Calculated properties

AgSbSe₂ (No. 156) / DFT-PBE / density 5.198 g/cm³ / mean distance to the nearest neighbour 2.637 Å / lattice constant a 4.758 Å / lattice constant c 6.313 Å / mean distance from the Sb site to its 4 nearest neighbours 2.736 Å; vs measured: AgSbSe2 (halite, Fm-3m): density = 6.6 g/cm³
spinel Ge₃N₄ / PET-MAD-S 1.6 (machine-learned potential) (remark: without LO-TO splitting) / top optical phonon 846 cm-1; vs measured: highest zone-centre phonon = 854 cm⁻¹ (polycrystal, Raman)
RuCuAl₁₂ (No. 38) / DFT-PBEsol / volume 15.6 Å³/atom
PtPd₂NiSi₄ (No. 6), biaxial ε∥ = -1.5%, (001) plane / DFT-PBEsol / lattice constant a 5.351 Å / lattice constant b 3.424 Å / lattice constant c 6.024 Å / density 8.711 g/cm³ / mean distance to the nearest neighbour 2.368 Å / shortest distance from Si to its first shell of neighbours 2.339 Å
GdSiNO₂ (No. 193) / PBE+U / net moment 1.34 μB/atom
InAl₃Sb₄ (No. 25) / DFT-PBE / mean electron mass 0.05 m_e
Pb₃SiO₈ (No. 65) / DFT-PBE / volume 12.8 Å³/atom
TaNbB2 (P21/m), P21/m order with 40% unlike pairs / DFT-PBEsol / density 11.01 g/cm³ / mean distance to the nearest neighbour 2.135 Å
Ge2N2O (Cmc21), +1.2% uniaxial strain along [001] / DFT-PBE / mean electron mass 0.31 m_e
Ba₂HfPbO₆ (No. 123) / MACE-MPA-0 (machine-learned potential) / energy of formation -2.68 eV/atom
Al2PAs (R3m) / PET-OMat-S (machine-learned potential) / volume 22.2 Å³/atom
BaSrHf₂O₆ (No. 123), pressure: 2.5 GPa / DFT-PBEsol / volume 13.9 Å³/atom
SiGe (No. 156) / Tersoff (force field) / volume 21.3 Å³/atom
Ga₃Ge₂ (No. 166) / LDA (VWN) / density of states within about 0.2 eV of the Fermi level 0.447 states/eV per atom
TiWO₅ (No. 107), lattice fixed to that of HfWO₅ / DFT-PBE / theoretical band gap 0.56 eV
ZnV₂O₆ (No. 5) / LAK (remark: doubtful) / hole mass (harmonic mean over directions) 2.936 m_e
RuNiCu (No. 107), +1.5% [100] uniaxial strain, lateral dimensions fixed / DFT-PBE / mean distance to the nearest neighbour 2.555 Å / shortest distance from Cu to its first shell of neighbours 2.580 Å / longest distance from Cu to its first shell of neighbours 2.702 Å
WMo₃S₈ (No. 25), biaxial ε∥ = +1.5%, (010) plane / MACE-MPA-0+D3(BJ) (machine-learned potential) / energy relative to the unstrained cell 8.469 meV/atom / mean in-plane stress, positive in tension 4.899 GPa
Si2CGe (P-4m2), -1% biaxial strain in the (001) plane / DFT (LDA) / density of states within about 0.2 eV of the Fermi level 0.222 states/eV per atom / energy relative to the unstrained cell 2.322 meV/atom / mean in-plane stress, positive in tension -2.218 GPa
MgCd₂ZnSe₄ (No. 82), +2.4% biaxial strain in (001), no Poisson relaxation / DFT-PBE / hole mass (harmonic mean over directions) 0.249 m_e / energy relative to the unstrained cell 8.714 meV/atom / mean in-plane stress, positive in tension 2.201 GPa
Pb₃Ti₂SnO₉ (No. 99), biaxial ε∥ = -2%, (100) plane / DFT-PBE / theoretical smallest direct gap 1.827 eV
Cd3HgSTe3 (Pmm2) / Stillinger-Weber (force field) (remark: without LO-TO splitting) / top optical phonon 332 cm-1
Sc₃TiN₄ (No. 221) / DFT-PBEsol / shear modulus (Hill average) 184.2 GPa / Young's modulus (Hill average) 437.8 GPa / elastic constant C11 487.8 GPa / elastic constant C12 107.2 GPa / elastic constant C44 180.3 GPa
Pb₂SnTiO₆ (No. 25) / DFT-PBEsol / lowest optical phonon at the zone centre (negative if imaginary) -34.54 cm⁻¹ / mean electronic relative permittivity 6.478 / long-wavelength refractive index (mean over directions) 2.545
ScTi₆V (No. 187) / r2SCAN+rVV10 (remark: doubtful: it includes the strain energy of another functional's geometry) / energy of formation 0.11 eV/atom
Mg2AsI (R3m), +3% uniaxial strain along [11-20] / PBE+D3(BJ) / theoretical band gap 0.65 eV
PbSnI6, sheet, +4.8% biaxial strain in its plane / GLLB-SC / hole mass (harmonic mean over directions) 1.950 m_e
Ba₂SrZr₃O₉ (No. 123) / rigid-ion Morse (force field) (remark: without LO-TO splitting) / top optical phonon 880 cm-1
GaTe, sheet, on the lattice of GaSe / PW91 / ionization energy 4.33 eV
BaHgO₂ (No. 166), +2.4% [11̄00] uniaxial strain, lateral dimensions fixed / DFT (LDA) / energy relative to the unstrained cell 2.834 meV/atom / uniaxial stress, positive in tension 1.734 GPa
YAlO₃ (No. 167), [0001] axis strained uniaxially by -3.6% / MS2 / volume 9.8 Å³/atom; vs measured: unstrained YAlO3 (P63/mmc): volume = 12.34 Å³/atom (diffraction)
Ti₂Ni₂GeSi (No. 11), biaxial ε∥ = -0.5%, (010) plane / SCAN (remark: doubtful: the average over energy may be far from the value at the Fermi level itself, and can even change the other way) / density of states within about 0.4 eV of the Fermi level 0.486 states/eV per atom